First-principles data

With r2SCAN+rVV10, we obtain for S substituting for Se (3-fold site) in Sb8Se3 in C2/m (1 in 9) (remark: doubtful: it includes the strain energy of another functional's geometry) an energy of substitution of 0.02 eV.

With HSE06+D3(BJ), we obtain for monoclinic CdSn₃Zn₂O₆ in Pm a computed widest gap in the density of states around EF of 0.615 eV and a computed gap between the highest occupied and lowest unoccupied levels of 0.615 eV.

Calculations on tetragonal Rh₅Zn₄Si in P4/mmm with HISS yield an electronic density of states near the Fermi level (within about 0.2 eV) of 0.230 states/eV per atom.

Calculations on monoclinic IrCo₂ in C2/m with GAM yield an electronic density of states near the Fermi level (within about 0.2 eV) of 0.889 states/eV per atom, a spin polarization near the Fermi level of -58.43 % and a maximum local spin moment of 1.962 μB.

Calculations on a sheet of Pd3NiSe8 in C2/m (1 layer) with r2SCAN+D3(BJ) yield a computed electronic band gap of 0.61 eV.

Calculations on a (101)-oriented tetragonal Sr₂SbBr surface in I4₁/amd (17.5 Å thick) with PET-MAD-S 1.6 (machine-learned potential) yield a γ_surf of 0.38 J/m².

Calculations on a tungsten-for-titanium substitution (W_Ti) in geikielite (MgTiO₃) (1 out of 8) with DFT-PBEsol yield a total spin moment ms of the cell of 2 μB.

With DFT-HSE06, we obtain for a neutral vanadium-on-selenium antisite in monoclinic V₅Se₂S₂ in C2/m (27-site supercell) an electronic density of states near the Fermi level (within about 0.4 eV) of 0.438 states/eV per atom.

With DFT-HSE06, we obtain for a zinc-for-aluminum substitution (Zn_Al) in trigonal InAlB₄N₆ in P3m1 (1 out of 4) (remark: doubtful: it includes the strain energy of another functional's geometry) an energy of substitution of 3.87 eV.

With DFT-PBEsol, we obtain for hexagonal BaPtTe in P6₃/mmc a Voigt–Reuss–Hill shear modulus of 28.31 GPa, a Young's modulus E in the Hill approximation of 74.10 GPa, a stiffness matrix element C11 of 129.1 GPa, a stiffness matrix element C12 of 74.19 GPa, a stiffness matrix element C13 of 35.36 GPa and a stiffness matrix element C33 of 74.46 GPa.

Calculations on an antimony-for-germanium substitution (Sb_Ge) (site 2 of 3) in rhombohedral Sn₃Si₄Ge₇ in R3 (1 out of 14) with DFT-r2SCAN yield an a-axis lattice constant of 10.92 angstrom, a c of 10.11 angstrom, a mean dopant-site bond length (CN = 4) of 2.653 angstrom and a volumetric strain based on volume per atom of 2.974 %.

Calculations on tetragonal HfZr₂CN₂ in I4/mmm with DFT-PBEsol yield a volume of 12.0 Å³/atom.

With MVS, we obtain for hexagonal IrAl₃ in P6₃/mmc an electronic density of states near the Fermi level (within about 0.4 eV) of 0.159 states/eV per atom.

With SOGGA11, we obtain for monoclinic Sr₄Ni₄Sn₇Si in Cm a computed electronic band gap of 0.00 eV.

Calculations on a neutral rhodium-on-palladium antisite (Rh_Pd) in tetragonal RhPdZnGa in P4mm (32-atom simulation cell, with respect to the elemental phases) with DFT-PBEsol yield a ΔEf of -0.11 eV.

Calculations on a (100)-oriented tetragonal NbPd₄ surface in I4/m (15.6 Å thick) with DFT-PBEsol yield a γ_surf of 2.30 J/m².

Calculations on a (111)-oriented cubic Ti₆Al₂C surface in Fm3̄m (4.7 Å thick) with DFT-PBEsol yield an electronic density of states near the Fermi level (within about 0.2 eV) of 1.233 states/eV per atom, a spin polarization near the Fermi level of 1.89 % and a maximum local spin moment of 0.466 μB.

With r2SCAN+rVV10, we obtain for a germanium-for-silicon substitution (Ge_Si) (next to 5 Si, 1 V and 4 W) in tetragonal VWSi₄ in P4/mmm (1 out of 16) an electronic density of states near the Fermi level (within about 0.4 eV) of 0.292 states/eV per atom.

With SOGGA, we obtain for a neutral niobium vacancy (V_Nb) (site 3 of 3) in rhombohedral TiNb₅C₃ in R3 (36-site supercell) an electronic density of states near the Fermi level (within about 0.4 eV) of 0.655 states/eV per atom.

With TPSS, we obtain for an iridium-for-copper substitution (Ir_Cu) in tetragonal CuAlTe₂ in I4̄2d (1 out of 8) (remark: doubtful: it includes the strain energy of another functional's geometry) an energy of substitution of 2.31 eV.

Calculations on a (110)-oriented tetragonal Y₄ScAg₅ surface in P4/mmm (7.4 Å thick) with DFT-PBEsol yield a γ_surf of 1.16 J/m².

Calculations on orthorhombic Hf₅ZrMnZn₅ in Imm2 with DFT-r2SCAN yield an average distance from Hf to its 14 nearest neighbors of 3.017 angstrom.

Calculations on a neutral aluminum-on-copper antisite (Al_Cu) in tetragonal HfTiCo₂Cu₂Al₂ in P4̄m2 (32-atom simulation cell, with respect to the elemental phases) with DFT-r2SCAN yield a ΔEf of -0.15 eV.

Calculations on Ca2Nb4IrPt3 in Amm2 with DFT-HSE06 (remark: doubtful: it relaxed to a cell whose proportions differ from the given one's by over 8%) yield a ΔEf of -0.46 eV/atom.

Calculations on an aluminum-for-silicon substitution (Al_Si) in tetragonal MgLaRhSi₂ in I4̄m2 (1 out of 10) with DFT-r2SCAN yield an electronic density of states near the Fermi level (within about 0.4 eV) of 0.524 states/eV per atom.

Calculations on a neutral Cl vacancy (1-fold site) in a sheet of AgAuCl4 (36-atom cell) with r2SCAN+D3(BJ)-ATM yield a total spin moment ms of the cell of 1 μB and a maximum local spin moment of 0.370 μB.

Calculations on a (101̄0)-oriented trigonal AlGeO₃ surface in P3̄1m (4.2 Å thick) with WC yield a computed Eg (direct) of 2.879 eV.

Calculations on triclinic Pb₂AuI₇ in P1̄ with r2SCAN+SOC (remark: doubtful: it includes the strain energy of another functional's geometry) yield a ΔEf of -0.60 eV/atom.

Calculations on rhombohedral SrNiF₆ in R3̄m with DFT-r2SCAN yield a volume of 12.1 Å³/atom. Experiment gives SrNiF6 (R-3m) a volume of 12.02 Å³/atom (diffraction).

With r2SCAN+D3(BJ)-ATM+SOC, we obtain for hexagonal SrPdSb in P6̄m2 an electronic density of states near the Fermi level (within about 0.2 eV) of 0.506 states/eV per atom and an avg. Fermi velocity vF of 5.940 10⁵ m/s.

Calculations on Ti2W2AlC3 in P63mc with PET-MAD-S 1.6 (machine-learned potential) yield a stiffness matrix element C44 of 154.4 GPa and a ν_VRH of 0.237.

Calculations on a scandium-for-tantalum substitution (Sc_Ta) (4-fold site) in triclinic Ta₃Si in P1 (1 out of 24) with DFT-PBEsol (remark: doubtful: it relaxed to a cell whose proportions differ from the given one's by over 8%) yield an energy of substitution of 0.04 eV.